Calculations on ZrNi5 in C2/m, monoclinic with r²SCAN yield a formation energy of -0.21 eV/atom. Experiment gives ZrNi5 (F-43m) a formation enthalpy of -210 kJ/mol, or -0.362 eV per atom. With PBEsol, we obtain for CoMn2TiO6 in R3, rhombohedral a formation energy of -1.91 eV/atom. With HSE06, we obtain for YNaSn2S4 in P2/m, monoclinic a formation energy of -1.11 eV/atom. With SCAN, we obtain for K2CuAgHf2Te6 in Amm2 (remark: doubtful: it includes the strain energy of another functional's geometry) a formation energy of -0.82 eV/atom. With PET-OMat-S (machine-learned potential), we obtain for C15 NbCo2 in Fd-3m, cubic a formation energy of -0.15 eV/atom. Experimentally, NbCo2 (Fd-3m) has a formation enthalpy of -13.7 kcal/mol (298 K). Calculations on Cu2WO5 in C2/m, monoclinic with PBEsol (remark: doubtful) yield a formation energy of -1.30 eV/atom. Calculations on Ba2BiSb3O8 in Cm with MACE-MPA-0+D3(BJ) (machine-learned potential) yield a formation energy of -2.01 eV/atom. Calculations on ZrTaAl in P63/mmc, hexagonal with PET-OMAD-S (machine-learned potential) yield a formation energy of -0.23 eV/atom. With SevenNet-0 (machine-learned potential), we obtain for NiPtCo6 in P4/nmm, tetragonal a formation energy of -0.02 eV/atom. With SCAN+rVV10, we obtain for Ir2Ni4Sn2C in P4/mmm, tetragonal (remark: doubtful: it includes the strain energy of another functional's geometry) a formation energy of 0.00 eV/atom. Calculations on DyRu2Si2 in I4/mmm, tetragonal with PET-OMat-S (machine-learned potential) yield a formation energy of -0.89 eV/atom. With PBEsol, we obtain for CaMg2Hg3O6 in C2/m, monoclinic a formation energy of -1.65 eV/atom. Calculations on Ca2HfTi3Ir4 in C222, orthorhombic with MACE-MPA-0 (machine-learned potential) yield a formation energy of -0.73 eV/atom. Calculations on Rh4NiAgAl6 in C2/m, monoclinic with PBEsol yield a formation energy of -0.80 eV/atom. Calculations on K2Au2SnTe4 in C222, orthorhombic with PET-MAD-S 1.6 (machine-learned potential) yield a formation energy of -0.51 eV/atom. Calculations on Rb4IrS4 in C2/m, monoclinic with MACE-MPA-0 (machine-learned potential) (remark: not the ground state) yield a formation energy of -0.77 eV/atom. With optPBE-vdW, we obtain for ZnLa2MnO6 in R-3 a formation energy of -2.84 eV/atom. Calculations on Cd2Zn3Te5 in I-4m2, tetragonal with r²SCAN yield a formation energy of -0.55 eV/atom. With PBEsol, we obtain for Fe3IrN in Pm-3m, cubic a formation energy of -0.09 eV/atom. Calculations on SrCa5Te6 in C2/m, monoclinic with AM05 (remark: doubtful: it includes the strain energy of another functional's geometry) yield a formation energy of -1.71 eV/atom. With rVV10, we obtain for Ga5B3N7P in P3m1, trigonal a formation energy of -0.29 eV/atom. With r²SCAN, we obtain for ScAuTe2 in R-3m a formation energy of -0.68 eV/atom. With r²SCAN, we obtain for Ba3Pd2Ag2 in Immm a formation energy of -0.43 eV/atom. Calculations on Zr3NO in R-3 with revTPSS (remark: doubtful: it includes the strain energy of another functional's geometry) yield a formation energy of -1.89 eV/atom.